HSE06@PBE gives a sheet of GaS (isotropic in-plane strain of -3%) a calculated minimum direct band gap of 4.181 eV.
DFT (LDA) gives CuInSn (Cm) an atomic volume of 20.2 Å³ per atom.
SCAN predicts that AgInO (Cmme) (remark: doubtful: it includes the strain energy of another functional's geometry) has a formation energy of -0.35 eV per atom.
GW (G0W0@PBE) predicts that Si3Ge5 (Cm) (+0.5% biaxial strain in the (001) plane) has a calculated energy gap of 0.67 eV.
DFT-PBEsol gives Ni3Co3Mg2C2 (P-4m2) a density of states within about 0.2 eV of the Fermi energy of 0.594 states/eV per atom.
DFT-PBE gives rutile-type SiO2 (remark: doubtful: the differences between the cells may be largely numerical noise or rounding) an average electron effective mass of 0.42 m_e. Measurements on SiO2 (amorphous) find an electron mass of 0.5 m_e (film, tunnelling effective mass, thermally grown thin oxide, Fowler-Nordheim tunnelling).
DFT-PBEsol predicts that CuAgCl2 (R3m) has a formation energy of -0.44 eV per atom.
PET-OMat-S (machine-learned potential) predicts that Hf2Nb3C2N3 (C2/m) (+4.5% shear strain between [010] and [100]) has a ΔE vs. the undeformed cell of 14.25 meV atom⁻¹ and a shear stress component of 8.642 GPa.
DFT-PBE gives NbTiSr2O6 (P4/mmm) (biaxial ε_∥ = -0.8%, (100) plane) a density of states within about 0.2 eV of the Fermi energy of 0.201 states/eV per atom, a ΔE vs. the undeformed cell of 1.926 meV atom⁻¹ and an average of the two in-plane principal stresses (tension taken as positive) of -3.082 GPa.
DFT-PBE gives Al2InScN4 (Pm) (biaxial ε_∥ = +0.5%, (100) plane) a calculated minimum direct band gap of 2.294 eV.
GW (G0W0@PBE) gives NbTaRb2O6 (Fm-3m) (in the unit cell of K2TaNbO6) a calculated minimum direct band gap of 2.587 eV.
DFT-PBEsol predicts that TaNbS5 (I4mm) has an atomic volume of 33.6 Å³ per atom.
DFT (LDA) predicts that rock-salt BaSe (Fm-3m) (at 2 GPa) has a calculated minimum direct band gap of 1.871 eV. When BaSe (NaCl type, Fm-3m) at ambient pressure is measured, the smallest direct gap is 3.66 eV (single crystal, 2 K, direct gap at X point).
GW (G0W0@PBE) predicts that cubic diamond (C) has a calculated energy gap of 5.55 eV. As measured, it has a band gap of 5.4 eV (diamond, 0 K).
DFT-r2SCAN predicts that face-centered cubic Cu has a C44 of 91.29 GPa. As measured, Cu (Fm-3m) has a C44 of 75 GPa (from elastic measurements).
SCAN gives CdPbS2 (P-6m2) (remark: doubtful: it includes the strain energy of another functional's geometry) a formation energy of -0.42 eV per atom.
PET-OMAD-S+D3(BJ) (machine-learned potential) predicts that AlCl3 (C2/m) (+1% uniaxial strain along [010]) has an atomic volume of 21.2 Å³ per atom. As measured, unstrained AlCl3 (C2/m) has a volume of 22.09 Å³/atom (diffraction).
vdW-DF-cx predicts that MnCl2 (C2/m) (uniaxial [100] strain of +2%, laterally clamped) has a net magnetic moment μ of 0.00 μB per atom.
DFT-r2SCAN predicts that Ti2N2S (Cmc21) has a calculated energy gap of 1.63 eV.
rev-vdW-DF2 predicts that Mo2W2SeTe7 (P3m1) has an atomic volume of 24.8 Å³ per atom.
DFT-PBE gives GaYN2 (P-4m2) (uniaxial strain ε = -0.75% along [001]) an a-axis lattice constant of 3.511 Å, a c of 4.846 Å, a density ρ of 5.190 g cm⁻³, a mean distance to the closest neighbouring atom of 2.090 Å, a minimum distance from Ga to its nearest neighbors of 2.043 Å and a distance from Ga to its farthest first-shell neighbor of 2.043 Å.
PBE+D3(BJ) gives AsP2 (P21/m) (in the unit cell of SbP2) a mean distance to the closest neighbouring atom of 2.372 Å and an As-site bond length averaged over the 8 nearest neighbours of 2.919 Å.
GFN1-xTB (tight binding) predicts that ordered Sn0.25Ge0.75 (P3m1) (+3% [1-100]/[0001] shear strain) has a ΔE vs. the undeformed cell of 1.642 meV atom⁻¹ and a shear stress component of 0.663 GPa.
DFT-r2SCAN predicts that SnSc3B (Pm-3m) (at 6 gigapascals) has an a-axis lattice constant of 4.560 Å, a density ρ of 4.631 g cm⁻³ and a mean distance to the closest neighbouring atom of 2.469 Å. When SnSc3B (Pm-3m) at ambient pressure is measured, a = 4.571 Å (diffraction).
DFT-PBEsol gives ZrHfBa2O6 (P4/mmm) an atomic volume of 14.5 Å³ per atom.
DFT-PBE gives ordered CaCl0.4Br1.6 (P4/n) (remark: doubtful: it includes the strain energy of another functional's geometry) a formation energy of -2.14 eV per atom.
DFT-r2SCAN predicts that hcp Rb (P63/mmc) has an atomic volume of 95.2 Å³ per atom. Measurements on Rb (Im-3m) find a volume of 88.23 Å³/atom (77 K, diffraction).
DFT-PBEsol predicts that Ca3CTe (Pm-3m) (remark: doubtful) has a VRH shear modulus G of 36.42 GPa, an aggregate Young's modulus Y (VRH) of 87.42 GPa, a C11 of 96.72 GPa, a C12 of 24.50 GPa, a C44 of 36.63 GPa and a ν (Hill average) of 0.200.
PBE+D3(BJ) predicts that Mo3NbS4Se4 (Pm) has a density ρ of 6.093 g cm⁻³, a mean distance to the closest neighbouring atom of 2.449 Å, an a-axis lattice constant of 5.636 Å, a unit-cell edge length b of 3.253 Å, a c of 12.26 Å and a β angle of the conventional unit cell of 90.03 deg.
MACE-MPA-0 (machine-learned potential) gives SrHfMn2Ga10 (Pmmm) (-1.2% biaxial strain in the (001) plane) an atomic volume of 17.9 Å³ per atom.
DFT-r2SCAN predicts that GaScP2O8 (P-4) has an atomic volume of 17.0 Å³ per atom.
DFT-r2SCAN gives Pb2Cs2Cl3I3 (P-4m2) a calculated energy gap of 1.88 eV.